DFT results

compound  symmetry  system  functional  remark  B0 [GPa]  measured
Cr4AgZnTe8  F-43m  -  PET-OMat-S (machine-learned potential)  -  51  -
BaPdAs  P-6m2  -  PET-MAD-S 1.6 (machine-learned potential)  -  63  -
HfTiN  P4/nmm  -  r²SCAN  -  199  -
CaAgS2  P4/mmm  -  SevenNet-l3i5 (machine-learned potential)  -  70  -
ZnAl2B6  P6/mmm  on the lattice of MgAl2B6  HSE06  -  191  -
Au  Fm-3m  -  PBEsol  -  175  bulk modulus 169 GPa (298 K)
Pt7Co  I4/mmm  -  MACE-MPA-0 (machine-learned potential)  not the ground state  251  -
Li7Cu  C2/m  -  PBEsol  -  16  -
Co3Sn4  R-3m  lattice fixed to that of Rh3Sn4  PBEsol  -  66  -
Fe3SnS2  P63/mmc  -  LDA  -  59  -
CSe2 (carbon diselenide)  Pa-3  -  rVV10  -  10  -
1T-tantalum(IV) sulfide  -  -  rev-vdW-DF2  -  49  -
Fe2PtNiN  P4/mmm  at 10 GPa  SevenNet-0 (machine-learned potential)  -  185  -
SrN6  Fddd  -  PBEsol  -  42  bulk modulus 49.1 GPa
RuAsSe  P21  -  PBEsol  -  154  -
Sn4AsP3  Pm-3m  -  r²SCAN  -  80  -